formula	space group	system	experimental value	functional	calculated Eg (direct) [eV]
SrNiSO6	P312	-	-	GGA-PBEsol	1.124
Li4NI	P4/nmm, no. 129	-	-	rVV10	0.395
MgSn2S2Se	Immm, no. 71	-	-	HSE	1.170
ordered Mg0.5Zn0.5O	C2/m, no. 12	uniaxial strain ε = -1% along [010]	Mg0.5Zn0.5O (alloy, P63mc): band gap 4.5 eV (film)	mBJ	4.325